DFT results

Ga₂SiS (space group I4̄2d, No. 122), ε_[100] = +1%, uniaxial by r²SCAN → lowest q = 0 optical phonon frequency ν_opt (minus sign if imaginary) 84.40 cm⁻¹, direction-averaged optical dielectric constant 10.23, n_avg (long-wavelength limit, mean over directions) 3.199
Ti3Rh (space group Cmcm) by LDA → V/N 14.7 Å³ per atom
tetragonal SrTiO3 (space group I4/mcm), +1% uniaxial strain along [100] by r²SCAN (remark: without LO-TO splitting) → highest Γ-point phonon frequency 831 cm⁻¹ [expt.: unstrained SrTiO3 (cubic perovskite, Pm-3m): highest zone-centre phonon = 544 cm⁻¹ (single crystal, 300 K, infrared ellipsometry)]
SnAgGe (space group F-43m) by r²SCAN → density of states within about 0.2 eV of the Fermi energy 0.529 states/eV per atom
BF₂ (space group P2₁/c, No. 14), pressurized to 4 GPa by PBE0 → calculated band-gap energy 7.50 eV
MgCdO2 (space group C2/c) by r²SCAN (remark: doubtful) → hole conductivity effective mass (directional harmonic mean) 1.555 m₀
CsH₂PO₃S (space group Cm, No. 8) by GGA-PBEsol → electron effective mass 0.43 m₀
Ca2InCuP2 (space group P-6m2) by vdW-DF2 (remark: doubtful: it relaxed to a cell whose proportions differ from the given one's by over 8%) → ΔH_f -0.52 eV atom⁻¹
ZnHg₃S₂Te₂ (space group R3m, No. 160) by r²SCAN → V/N 28.9 Å³ per atom
Hf₂N₂O (space group I4/mmm, No. 139) by HSE → calculated band-gap energy 3.02 eV
In2Ga3N5 (space group R3m) by PET-OMAD-S (machine-learned potential) → C44 58.27 GPa, Poisson's ratio ν_H in the Hill approximation 0.300, empirically predicted hardness H_V 10.75 GPa, polycrystalline longitudinal sound velocity 6.188 km/s, aggregate shear-wave velocity V_S 3.310 km/s, Debye temperature from elastic constants 468.1 K
Ca₂Co₃Au (space group R3̄m, No. 166) by HSE → V/N 18.5 Å³ per atom
Mg₂PbSiPAs₃ (space group P1, No. 1) by r²SCAN → calculated band-gap energy 0.88 eV
Be₂Cd₃STe₄ (space group Imm2, No. 44), pressurized to 8 GPa by GGA-PBEsol → V/N 23.5 Å³ per atom
GeSiC (space group P3̄m1, No. 164) by r²SCAN → ΔH_f 0.51 eV atom⁻¹
TaIrGe (space group F4̄3m, No. 216) by GGA-PBEsol → C44 101.2 GPa, Poisson's ratio ν_H in the Hill approximation 0.334, polycrystalline longitudinal sound velocity 4.822 km/s, aggregate shear-wave velocity V_S 2.410 km/s, Debye temperature from elastic constants 309.3 K
KHgInBr₆ (space group P312, No. 149) by PBEsol+D3(BJ) → calculated band-gap energy 2.02 eV
BaAs₂Bi (space group C2/m, No. 12) by r²SCAN → lowest q = 0 optical phonon frequency ν_opt (minus sign if imaginary) 16.16 cm⁻¹
TaNb₃BiN₃ (space group Cm, No. 8) by PET-OMAD-S (machine-learned potential) → lowest q = 0 optical phonon frequency ν_opt (minus sign if imaginary) 54.61 cm⁻¹
Li2CaOTe (space group P4/mmm) by HSE12s → V/N 17.3 Å³ per atom
Zr₄Fe₂Pt₂Bi₃Sb (space group C2, No. 5) by r²SCAN → hole conductivity effective mass (directional harmonic mean) 1.168 m₀
LuScSi₂O₇ (space group C2, No. 5) by LDA (remark: doubtful) → electron effective mass 1.89 m₀
LiAuAl₂S₄ (space group I4̄, No. 82) by PET-MAD-S 1.6 (machine-learned potential) (remark: without LO-TO splitting) → highest Γ-point phonon frequency 441 cm⁻¹
TeS₂ (space group R3̄m, No. 166), biaxially strained by -2% in the (0001) plane by LDA → V/N 23.0 Å³ per atom